DFT results

crystal & space group & system & method & cell volume per atom [Å³/atom] & experimental value \\
\hline
FeNi$_9$Zn$_2$ & P4/mmm & - & PET-OMat-S (machine-learned potential) & 11.2 & - \\
V$_6$RhGa & Pm$\bar{3}$ & (110) plane strained biaxially by -0.75% & PET-OMAD-S (machine-learned potential) & 13.0 & - \\
EuPd$_5$ & P6/mmm & (0001) plane strained biaxially by +1% & PET-OMat-S (machine-learned potential) & 18.9 & - \\
Li2InGaSe4 & I-42m & - & PET-OMAD-S (machine-learned potential) & 23.4 & - \\
Sb$_4$SSe$_5$ & C2/m & - & GGA-PBEsol & 27.3 & - \\
Ti3Sn & Pm-3m & - & vdW-DF2 & 19.0 & - \\
Cu$_4$Ag$_2$Al$_9$ & C2/m & uniaxial strain ∥ [010]: -0.75% & N12 & 14.6 & - \\
C4H12F4O2S2Pb2 & P-1 & at 4.5 GPa & rVV10 & 9.7 & - \\
RuTiTaO6 & P42nm & - & PET-OMat-S (machine-learned potential) & 11.2 & - \\
Pr2O3 & P-3m1 & - & GGA-PBEsol & 14.5 & Pr2O3 (P321): volume = 15.40 Å³/atom (diffraction) \\
Hf$_3$V$_4$N$_7$ & C2/m & - & r2SCAN+SOC & 10.2 & - \\
Hf$_4$Pd$_4$TlInSb$_2$ & I$\bar{4}$ & - & PET-OMat-S+D3(BJ) (machine-learned potential) & 20.9 & - \\